Compound  Space group  System  observed  Theory  Atomic volume [Å³/atom]
AlGa₄BAs₆  P3m1  -1% equibiaxial strain in (112̄0)  -  r²SCAN  21.0
silver aluminum sulfide  P3m1  -  volume 18.14 Å³/atom (diffraction)  HSE  18.4
ThCr2Si2-type Pd₂BaAs₂  -  at a pressure of 1.5 GPa  -  r²SCAN  20.9
Mo₂TiWO₈  Cm  -  -  GGA-PBEsol  12.0
LiBrF₆  R3̄m  -  -  AM05  16.9
GaCuPt₂  P4/mmm  -  -  DFT-LDA  13.5
Mo₇Ta  P4/mmm  -2.4% uniaxial deformation along [110]  -  EAM (force field)  15.7
SnTa₂O₆  C2/c  -2% uniaxial deformation along [010]  unstrained SnTa2O6 (Cc): volume 12.85 Å³/atom (diffraction)  GGA-PBEsol  12.8
beta-GaCo  -  -  volume 11.98 Å³/atom (diffraction)  r²SCAN+SOC  11.5
ZnCu₃Ni₄  I4/mmm  -2.4% equibiaxial strain in (100)  -  GGA-PBEsol  10.6
In2Ga2AlSb5  C222  -  -  PET-OMat-S+D3(BJ) (machine-learned potential)  31.2
open-framework silicon (Si24)  -  +0.8% uniaxial deformation along [001]  unstrained Si (Fd-3m): volume 20.02 Å³/atom (diffraction)  PET-OMat-S (machine-learned potential)  22.1
CsCl-type RhSc  -  -  volume 16.45 Å³/atom (diffraction)  r²SCAN  16.6
C₇H₅P  Pc  -  -  rVV10  11.8
Sc₂STe₂  R3̄m  -  -  rev-vdW-DF2  25.2
ScB₃N₄  Amm2  atomic ordering with Imm2 symmetry  -  r²SCAN  8.2
Ge₂In₂S₅  P3̄m1  -  -  r²SCAN+rVV10  21.2
Ag₃NaK₂C₆  C2/m  -  -  MACE-MPA-0 (machine-learned potential)  23.5
ordered MoSe₀.₂₅Te₁.₇₅  P3m1  -  -  DFT-LDA  23.1
2H-tantalum disulfide  P6₃/mmc  -  volume 19.18 Å³/atom (diffraction)  rev-vdW-DF2  19.5
ordered ZrSe₁.₅Te₀.₅  C2/m  +1% uniaxial deformation along [010]  -  HSE06+D3  27.7
Au₃TeO₃F₃  R3  -  -  r²SCAN  16.3
CuSrO₂  Cmcm  -2% uniaxial deformation along [010]  -  HISS  13.6
Sb2Te3  R-3c  -  Sb2Te3 (R-3m): volume 31.97 Å³/atom (302 K, diffraction)  r²SCANh  35.9
Ni2In-type SrF2  P63/mmc  at 12 GPa  SrF2 (Fm-3m) at ambient pressure: volume 15.54 Å³/atom (diffraction)  GGA-PBEsol  12.2
GaCoFeZr  F4̄3m  -  -  r²SCAN  13.5
AlBN₂  P3m1  +1.5% equibiaxial strain in (0001)  -  PET-OMat-S (machine-learned potential)  8.6
Ag2HfSeO6  Fm-3m  -  -  PET-OMat-S+D3(BJ) (machine-learned potential)  11.6
Cd₂Zr  I4₁/amd  -  -  GGA-PBEsol  20.6
Ba₂RbCsP₂  P4̄m2  -  -  PET-OMat-S (machine-learned potential)  41.3
SnHfS₂Se₂  C2/m  -  -  vdW-DF3-opt2  24.3
Sn₂CuSb₃  Cc  at a pressure of 1 GPa  -  r²SCAN  31.1